Calculated properties

| formula | system | observed | theory | theoretical smallest valence-to-conduction band gap at the same k-point [eV] |
|---|---|---|---|---|
| γ-TaNO | +1.2% biaxial strain in the (100) plane | unstrained TaNO (C2/m): smallest direct gap 2.59 eV (powder, optical) | HSE | 3.507 |